DFT results

Within DFT-PBE, Cs2AgTaS4 (space group Fddd) is found to have an average volume per atom of 34.6 Å^3/atom. Measurements on it find a volume of 32.40 Å³/atom (diffraction). CeAgGe (space group P63mc) was studied in DFT-r2SCAN, where its average volume per atom equals 23.1 Å^3/atom. When it is measured, the volume is 22.98 Å³/atom (diffraction). Mn4Co7Si6 (space group Im-3m) was studied in DFT-r2SCAN, where its average volume per atom equals 11.7 Å^3/atom. Within DFT-r2SCAN, AgFeCl3 (space group R3c) is found to have an average volume per atom of 21.1 Å^3/atom. Within r2SCAN+U+rVV10, orthorhombic CaVO3 (space group Pnma) is found to have an average volume per atom of 10.7 Å^3/atom. Ta5O8Cl7 (space group Cmmm) was studied in DFT-r2SCAN, where its average volume per atom equals 37.2 Å^3/atom. Within DFT-r2SCAN, Na2Pd3O7 (space group C2/m) is found to have an average volume per atom of 12.6 Å^3/atom. YHfSe2F3 (space group Imm2) was studied in DFT-r2SCAN, where its average volume per atom equals 27.1 Å^3/atom.